Simulation summary

According to r2SCAN+D3(BJ)-ATM, rhombohedral francium osmium fluoride FrOsF6 [R-3m] ((10-10) biaxial strain, ε = +1%) has a magnetic moment of 0.38 μB/atom.
At the DFT (LDA) level, cubic Mg-Au-Ag compound Mg2AuAg [Fm-3m] (initially in the Fm-3m phase) shows a theoretical band gap of 0.00 eV.
According to vdW-DF-cx, tetragonal magnesium mercury tin phosphide MgHgSn2P4 [I-4] (-0.8% uniaxial deformation along [001]) has an energy relative to the unstrained cell of 0.228 meV/atom and a uniaxial stress, positive in tension of -0.353 GPa.
According to MACE-MPA-0 (machine-learned potential), LTO La2CuO4 has a formation energy of -2.74 eV/atom.
At the DFT (LDA) level, cubic Hf-Ir-Cu compound HfIrCu4 [F-43m] shows a density of states within about 0.2 eV of the Fermi level of 0.700 states/eV per atom.
According to DFT (r2SCAN), cubic Li-Ir compound LiIr2 [Fd-3m] has a density of states within about 0.2 eV of the Fermi level of 1.439 states/eV per atom.
At the DFT (r2SCAN) level, orthorhombic V3GeS8 [Immm] shows a volume of 18.6 Å³/atom.
According to hybrid DFT (HSE06), In2S [P-3m1] has a volume of 26.3 Å³/atom.
Experimentally, unstrained ZnS (F-43m) has a volume of 20.51 Å³/atom (diffraction). At the MS-PBEl level, zinc-blende ZnS ((111) biaxial strain, ε = +1%) shows a volume of 20.5 Å³/atom.
According to optB88-vdW, trigonal Mn-Ni-Pt compound Mn2NiPt9 [P-3m1] (remark: doubtful: it includes the strain energy of another functional's geometry) has a formation energy of -0.22 eV/atom.
According to PET-MAD-S 1.6 (machine-learned potential), tetragonal Hf-V-Al compound HfVAl2 [I4/mmm] has a lowest optical phonon at the zone centre (negative if imaginary) of 99.58 cm⁻¹.
According to hybrid DFT (HSE06), monoclinic RbKSb2S4 [C2] (+1.6% biaxial (001) strain at constant perpendicular cell length) has a lowest optical phonon at the zone centre (negative if imaginary) of 41.72 cm⁻¹.
At the DFT (r2SCAN) level, cubic Li-Ti-Cu compound LiTiCu4 [F-43m] shows a formation energy of 0.00 eV/atom.
At the DFT (r2SCAN) level, monoclinic Sc6Bi3TeSe2 [C2/m] shows a formation energy of -1.22 eV/atom.
At the DFT-PBEsol level, tetragonal Ti-V-Ag compound Ti2VAg [P42/mmc] (remark: without LO-TO splitting) shows a highest zone-center phonon of 335 cm-1.
According to PET-OMat-S (machine-learned potential), monoclinic Ta-Ag-Au compound Ta3Ag2Au [C2/m] has a transverse speed of sound in a polycrystal of 1.916 km/s and an elastic Debye temperature of 246.6 K.
According to DFT (r2SCAN), rhombohedral TeO3 [R-3c] (+0.8% uniaxial deformation along [0001]) has an energy relative to the unstrained cell of 0.510 meV/atom and a uniaxial stress, positive in tension of 1.792 GPa.
At the DFT (r2SCAN) level, trigonal Ba-Zn compound Ba2Zn3 [P-3m1] shows a volume of 32.7 Å³/atom.
At the DFT-PBEsol level, trigonal Ga2AlBAs4 [P3m1] shows a volume of 20.4 Å³/atom.
According to DFT-PBEsol, rhombohedral Cd2Zn3S2Te3 [R3m] (external pressure of 1.5 GPa) has a lowest optical phonon at the zone centre (negative if imaginary) of 22.83 cm⁻¹.
According to DFT (r2SCAN), rhombohedral copper zinc oxide Cu2Zn3O5 [R3m] (keeping the Cd2Zn3O5 lattice) (remark: without LO-TO splitting) has a highest zone-center phonon of 404 cm-1.
Experiment gives CdS (F-43m) a band gap of 2.4 eV (sphalerite). At the hybrid DFT (HSE06) level, zinc-blende CdS [F-43m] shows a theoretical band gap of 2.15 eV.
At the DFT-PBEsol level, rhombohedral strontium bismuth hafnium oxide SrBi2HfO6 [R3] shows a theoretical band gap of 3.05 eV.
At the SevenNet-0 (machine-learned potential) level, tetragonal MgSO4 [I-4] shows a lowest optical phonon at the zone centre (negative if imaginary) of 81.08 cm⁻¹.
At the DFT-PBEsol level, rhombohedral scandium lead tin oxide Sc2PbSnO6 [R3] shows a lowest optical phonon at the zone centre (negative if imaginary) of 81.67 cm⁻¹, a mean electronic relative permittivity of 5.485, a long-wavelength refractive index (mean over directions) of 2.342 and a birefringence (extraordinary less ordinary index) of -0.059.
According to PET-OMat-S (machine-learned potential), tetragonal Zr-Ti-Rh compound Zr2TiRh3 [P4/mmm] has an elastic constant C44 of 36.56 GPa, a Poisson's ratio (Hill average) of 0.411, a longitudinal speed of sound in a polycrystal of 4.848 km/s, a transverse speed of sound in a polycrystal of 1.882 km/s and an elastic Debye temperature of 247.8 K.
At the PET-OMat-S (machine-learned potential) level, tetragonal Mg-Pt-Ga compound MgPt2Ga [I4/mmm] shows a shear modulus (Hill average) of 55.14 GPa, a Young's modulus (Hill average) of 147.3 GPa, an elastic constant C11 of 194.8 GPa, an elastic constant C12 of 142.6 GPa, an elastic constant C13 of 116.1 GPa and an elastic constant C33 of 204.0 GPa.
According to DFT-PBEsol, orthorhombic Ga2Al2P3Sb [Cmm2] has a formation energy of -0.34 eV/atom.
According to DFT-PBEsol, orthorhombic cobalt bismuth sulfide CoBiS [Pmn21] (remark: without LO-TO splitting) has a highest zone-center phonon of 345 cm-1.
According to HLE16, Mg2Hg3Te5 [I-4m2] has a hole mass (harmonic mean over directions) of 0.278 m_e.
According to DFT-PBEsol, tetragonal titanium vanadium cobalt arsenide TiVCo2As2 [P-4m2] (remark: without LO-TO splitting) has a highest zone-center phonon of 304 cm-1.
At the r2SCAN+D3(BJ)-ATM level, Cs3RbBr3I [Amm2] shows a mean electronic relative permittivity of 2.495 and a long-wavelength refractive index (mean over directions) of 1.579.